Simulation summary

When CrO$_{5}$P in P4/n, No. 85 is calculated with r2SCAN+U+rVV10, the cell volume per atom is 10.9 Å³ per atom.
When Co$_{2}$GeLi in Fm$\bar{3}$m, No. 225 is calculated with r2SCAN, the cell volume per atom is 10.8 Å³ per atom. In experiments on Co2GeLi (Fm-3m), the volume is 11.41 Å³/atom (diffraction).
When Au$_{6}$Ca$_{2}$Sb in P$\bar{3}$, No. 147 is calculated with r2SCAN, the modulus of rigidity is 15 GPa and the Young's modulus is 43 GPa.
We ran r2SCAN+rVV10 on the (10$\bar{1}$1) face of 1T-SiTe$_{2}$ in P$\bar{3}$m1, No. 164 and found that its WF is 5.30 eV.
We ran r2SCAN on AlFeMn$_{2}$ in Imm2, No. 44 and found that its mean energy for a set of vacant lattice sites is 1.89 eV.
We ran r2SCAN on CuGa$_{3}$Hf$_{2}$ in Cm, No. 8 and found that its modulus of rigidity is 72 GPa and its Young's modulus is 184 GPa.
When Bi$_{2}$Gd$_{3}$O$_{8}$ in Cm, No. 8 is calculated with r2SCAN, the density ρ is 8.34 g/cc, the signed distance to the hull of all other phases (positive above) is 98 meV per atom and the cohesive energy is 5.62 eV/atom.
When As$_{16}$Be$_{7}$LiSn$_{8}$ in I$\bar{4}$, No. 82 is calculated with r2SCANh, the net magnetic moment μ is 0.00 μB/atom.